DFT results

[PBEsol] triclinic CaGeHfO₇Si in P1: volume = 12.8 Å³ per atom
[r²SCAN+rVV10] trigonal iron triiodide in P3̄1m: volume = 35.1 Å³ per atom
[PBEsol] tetragonal Au₅GaP in P4/mmm: volume = 17.3 Å³ per atom
[PBEsol] tetragonal AgAl₂LiTe₄ in I4̄: volume = 29.6 Å³ per atom
[PBEsol] tetragonal C₄Cr₄Y in I4/m: volume = 10.5 Å³ per atom
[MACE-MPA-0 (machine-learned potential)] rhombohedral GaHf₂N in R3̄m: volume = 15.5 Å³ per atom
[PBEsol] PtGe4S3Te2 in I4mm: volume = 21.3 Å³ per atom
[PBEsol] B2 LuZn: volume = 20.3 Å³ per atom; vs measured: volume 21.27 Å³/atom (diffraction)
[PBEsol] monoclinic AsIn₃NSb in Cm, ordered, space group Cm, 33% unlike pairs: volume = 25.4 Å³ per atom
[r2SCAN] cubic NiW in Pm3̄m: volume = 13.2 Å³ per atom
[HSE06] Mn2Cr3GaS8 in R-3m (remark: not the ground state): volume = 18.8 Å³ per atom
[PET-OMAD-S (machine-learned potential)] monoclinic HfIn₂O₇Si in Cm: volume = 13.5 Å³ per atom
[PBEsol] cubic Fe₃Ge in Pm3̄m, under biaxial strain of +3% in the (001) plane: volume = 11.6 Å³ per atom; vs measured: unstrained Fe3Ge (P63/mmc): volume 12.21 Å³/atom (diffraction)
[PET-OMat-S+D3(BJ) (machine-learned potential)] CH7P7O4 in Pc: volume = 14.1 Å³ per atom
[HSE06] HfMnAu6 in C2/m, +3.6% uniaxial strain along [010]: volume = 17.8 Å³ per atom
[PBEsol] trigonal germanium carbide in P3m1, at 6 GPa: volume = 11.5 Å³ per atom
[SevenNet-0 (machine-learned potential)] KCaNb2O6 in Cmmm: volume = 13.2 Å³ per atom
[SevenNet-l3i5 (machine-learned potential)] YMnFeGe2 in I-4m2, +1.5% biaxial strain in the (001) plane: volume = 16.8 Å³ per atom
[r²SCAN+D3(BJ)] C3H6S in P21/c: volume = 9.9 Å³ per atom
[r2SCAN] hexagonal rubidium dichloroiodate in P6₃/mmc: volume = 46.9 Å³ per atom
[HSE06] cubic dipotassium hexachlororhenate, +3% [001] uniaxial strain (remark: not the ground state): volume = 28.1 Å³ per atom; vs measured: unstrained K2ReCl6 (Fm-3m): volume 26.64 Å³/atom (diffraction)
[r2SCAN] tetragonal ditantalum silicide in I4/mcm: volume = 16.0 Å³ per atom
[r²SCAN-L] beta-mercury(II) sulfide, -3.6% [111] uniaxial strain: volume = 26.4 Å³ per atom; vs measured: unstrained HgS (F-43m): volume 25.05 Å³/atom (diffraction)
[EAM (force field)] monoclinic Co₃FePt in P2₁/m: volume = 11.7 Å³ per atom